First-principles data

sulvanite-type Cu$_{3}$TaS$_{4}$ was studied in HISS, where its HISS-predicted energy gap equals 3.28 eV and its calculated E$_{g}$^dir − E$_{g}$ (HISS) equals 0.54 eV. Measurements on it find an optical gap of 2.7 eV (at an unstated temperature, by optical absorption).
Within DFT-r2SCAN, tetragonal NbRu is found to have a degree of current spin polarization (negative when minority-spin dominated) of 18 %, a lowest plasma frequency ω$_{p}$ along any direction of 6.31 eV, a highest Drude plasma frequency along any direction of 7.10 eV, a resistivity × mean free path (ρλ) of 5.9 10⁻¹⁶ Ω m², a best-axis resistivity scaling figure of merit ρ$_{0}$ × λ of 5.3 10⁻¹⁶ Ω m² and a worst-axis ρλ product of 6.2 10⁻¹⁶ Ω m².
C40 TaSi$_{2}$ (P6$_{2}$22, #180) was studied in DFT-r2SCAN, where its K$_{0}$ equals 196 GPa. In the lab, it shows a bulk modulus of 192.5 GPa (295 K, resonant ultrasound spectroscopy).
Within r²SCAN+rVV10, tetragonal Hg1 S2 Tl2 (I4/mmm, #139) is found to have a ρ of 7.44 g cm⁻³, an energy above the convex hull of competing phases of 114 meV/atom and a cohesive energy of 2.56 eV per atom.
Within r²SCAN+rVV10, monoclinic B18 N21 Rb1 (Pm, #6) is found to have a net spin moment of 0.00 Bohr magnetons per atom.
P-phase NaNbO3 (Pbcm) was studied in DFT-r2SCAN, where its ρ equals 4.59 g cm⁻³, its energy above the convex hull of competing phases equals -50 meV/atom and its cohesive energy equals 5.95 eV per atom. Experiment gives NaNbO3 (Pbcm) a density of 4.44 g/cm³ (lueshite).
Within Boltzmann equation in r²SCAN, trigonal Ca1 O6 Te1 Ti1 (P312, #149) (temperature: 300) is found to have an orientationally averaged κ$_{lat}$ at room temperature from r2SCAN of 7.1 W/(m·K), a lattice thermal conductivity along the least conductive direction at room temperature (BTE, r2SCAN) of 4.37 W/(m·K), a ratio of κ$_{L}$ in the most conductive direction to that in the least conductive at room temperature (Boltzmann transport, r²SCAN) of 1.92, an average frequency-normalised phonon linewidth at room temperature (Boltzmann transport, r2SCAN) of 1.73 % and a wave-like tunneling fraction of the lattice thermal conductivity at room temperature from the Boltzmann transport equation with r2SCAN of 3.17 %.
Cu3GeO4 (P2/m) was studied in r²SCANh, where its volume per atom equals 10.9 A^3/atom.
tetragonal Al1 As3 In4 Li2 Se4 (I$\bar{4}$m2, #119) (bands: hse06, direction: fastest, kelvin: 300, field: 100, length: 50) was studied in ensemble Monte Carlo (on r²SCAN's valleys corrected by HSE06), where its maximum electron drift velocity equals 2.05 10⁷ cm/s, its field E at which electron v$_{d}$ reaches 90% of v$_{max}$ equals 16 kV/cm, its electric field at peak electron drift velocity equals 22 kV/cm, its percentage fall in electron velocity from its maximum on doubling the field equals 31 %, its electron drift velocity at 100 kV/cm equals 0.85 10⁷ cm/s and its average carrier energy for electrons under a 100 kV/cm applied field equals 0.834 eV.
a tetragonal S1 Sn1 Th1(111) slab (P4/nmm, #129) was studied in r²SCAN+rVV10, where its E$_{surf}$ equals 1.06 J/m2.
Within DFT-r2SCAN, a rhombohedral Cu2 Si1 Sr1(10$\bar{1}$7) slab (R$\bar{3}$m, #166) is found to have an E$_{surf}$ of 1.02 J/m2.
chalcopyrite InGaP2 (I-42d) was studied in r²SCAN+rVV10, where its volume per atom equals 22.6 A^3/atom.
orthorhombic In4 Ni1 Sr1 (Cmcm, #63) was studied in DFT-r2SCAN, where its ρ equals 7.13 g cm⁻³, its energy above the convex hull of competing phases equals 16 meV/atom, its cohesive energy equals 3.07 eV per atom and its DOS at E$_{F}$ equals 0.37 per eV per atom.
rhombohedral Mg1 Na1 Sc1 Se2 Te1 (R$\bar{3}$m, #166) was studied in DFT-r2SCAN, where its formation energy equals -1.55 eV per atom.
Within HSEsol, orthorhombic Ge1 Mn1 O4 (Pmn2$_{1}$, #31) is found to have a volume per atom of 9.0 A^3/atom.
The (13-1) surface of HgNiMn2O6 (C2/m) was studied in r²SCAN+U, where its E$_{surf}$ equals 1.01 J/m2.